When Mo substituting for Ta in Ta [Im-3m] (3.12% Mo) is calculated with DFT-PBE, the lattice parameter along the a axis is 3.314 Å, the average distance from the impurity site to the 8 nearest atoms is 2.818 Å and the ΔV/V (per-atom volumes) is -0.336 %.

When a Sb substitutional on Ir (Sb_{Ir}) in IrO2 [P4_2/mnm] (with 12.5% antimony) is calculated with DFT-PBEsol, the density of states within about 0.4 eV of the Fermi energy is 0.420 states/eV per atom.

We ran DFT-PBEsol on a (100) slab of MoTa [Cmmm] (8.0 Å thick) and found that its density of states within about 0.2 eV of the Fermi energy is 1.101 states/eV per atom.

We ran DFT (LDA) on a (110) slab of B3 AlP (7.7 Å thick) and found that its IP is 5.94 eV.

When the (100) surface of BiVO4 [P4/nbm] (11.2 Å film) is calculated with DFT-PBE (remark: doubtful: it includes the strain energy of another functional's geometry), the surface energy σ is 0.10 J/m².

Experimentally, GaSb (F-43m) has a formation enthalpy of -45.91 kJ/mol (298 K, tin solution calorimetry). We ran r2SCAN+D4 on GaSb-I and found that its formation energy is -0.21 eV per atom.

When a 2D slab of BiSbTe3 [R3m] (2L) is calculated with PBE+D3(BJ), the cleavage energy is 0.47 J/m².

We ran DFT-PBEsol on a (010) slab of NiPdGe2 [Pmc2_1] (12.0 Å thick) and found that its surface energy σ is 1.68 J/m².

When a neutral H interstitial (H_{i}) in PtNiF6 [R-3] (32-atom supercell, referenced to the pure elements) is calculated with DFT (LDA) (remark: doubtful), the E_f is -0.09 eV.

When an Al substitutional on Zn (Al_{Zn}) (site 4 of 4) in Zn2MgO3 [P3m1] (sublattice concentration 1/12) is calculated with PET-OMat-S (machine-learned potential), the substitution energy E_sub is -2.53 eV.

We ran rSCAN on a neutral Te vacancy defect (Vac_{Te}) in ordered Zn0.5Mg0.5Se0.5Te0.5 [P3m1] (36-atom simulation cell) and found that its theoretical width of the largest electronic gap close to EF is 0.733 eV and its theoretical gap between the highest occupied and lowest unoccupied levels is 0.733 eV.

We ran DFT-PBEsol on ordered MgHfZr0.5Ti0.5O5 [Cm] and found that its formation energy is -3.31 eV per atom.

When a (10-10) slab of In5Mg [P-62m] (20.2 Å thick) is calculated with PET-OMAD-S (machine-learned potential), the surface energy σ is 0.46 J/m².

When CeMg2Si2-type Pd2BaAs2 is calculated with LAK, the density of states within about 0.4 eV of the Fermi energy is 0.342 states/eV per atom.

When TaTi3Si4 [Pmmm] is calculated with DFT-PBE, the density of states within about 0.4 eV of the Fermi energy is 0.595 states/eV per atom.

We ran DFT-r2SCAN on a neutral Ga interstitial in GaSc5N6 [Pm] (24-atom cell) and found that its largest host-atom relaxation distance is 0.885 Å.

When the (11-20) surface of InAl2As3 [P3m1] (8.2 Å film) is calculated with DFT-PBEsol, the IP is 5.25 eV.

When a (110) slab of beta-GaN (4.8 Å thick) is calculated with DFT-PBEsol, the average distance from each atom to its closest neighbor is 1.872 Å, the slab thickness between the outermost nuclei is 3.273 Å and the shortest interatomic contact is 1.842 Å.

When ZrPtS2Se2 [Pm] is calculated with MACE-MPA-0+D3(BJ) (machine-learned potential), the frequency of the lowest Γ-point optical mode (negative values denote imaginary frequencies) is 80.61 cm^-1.

When orthorhombic NiGe [Pnma] is calculated with SevenNet-l3i5 (machine-learned potential), the formation energy is -0.32 eV per atom.

We ran DFT-PBE on a (111) slab of δ′-Al3Li [Pm-3m] (11.6 Å thick) and found that its WF is 3.98 eV.

Experiment gives KCaCO3F (P-6m2) a volume of 14.34 Å³/atom (295 K, diffraction). We ran DFT-PBEsol on KCaCO3F [P-6m2] and found that its mean atomic volume is 14.3 A^3/atom.

When a (010) slab of SnSrS3 [Pnma] (3.9 Å thick) is calculated with DFT (LDA), the theoretical direct band gap is 2.429 eV.

We ran PET-MAD-S 1.6+D3(BJ) (machine-learned potential) on AlK2F5 [P4/mmm] and found that its formation energy is -3.57 eV per atom.

When ordered Hf0.2Zr0.4Ti0.4N [Cm] is calculated with PBE+U, the density of states within about 0.4 eV of the Fermi energy is 0.373 states/eV per atom.

When a (0001)-oriented slab of BiRb3 (roughly 12 Å in thickness, outermost Rb sites occupied by K) is calculated with HSE03, the electron affinity (EA) is 2.23 eV.

We ran DFT-r2SCAN on a neutral H interstitial (H_{i}) in A15 Ti3Sb (32-atom simulation cell) and found that its density of states within about 0.4 eV of the Fermi energy is 1.353 states/eV per atom.

When S substituting for N (site 3 of 8) in Zr3Ti4NbN8 [Pm] (6.25% S) is calculated with DFT-PBE, the density of states within about 0.4 eV of the Fermi energy is 0.393 states/eV per atom.

When a (11-20) slab of ordered Hg0.5Zn0.5Se0.5Te0.5 [R3m] (6.6 Å thick) is calculated with DFT-HSE06, the electron affinity (EA) is 3.95 eV.

As measured, SiO2 (P42/mnm) has a volume of 7.76 Å³/atom (diffraction). We ran DFT-r2SCAN on stishovite (SiO2) [P4_2/mnm] and found that its mean atomic volume is 7.8 A^3/atom.

We ran DFT-r2SCAN on CdInEuSb2 [P3m1] and found that its density of states within about 0.4 eV of the Fermi energy is 0.787 states/eV per atom, its electron spin polarization in an energy window around EF is 68.23 % and its largest local magnetic moment (spin contribution) is 6.545 μ_B.

When neutral interstitial O (O_{i}) in Fe4InAgO8 [I-4m2] (28-atom supercell, referenced to the pure elements) is calculated with DFT-PBEsol (remark: doubtful), the E_f is -0.54 eV.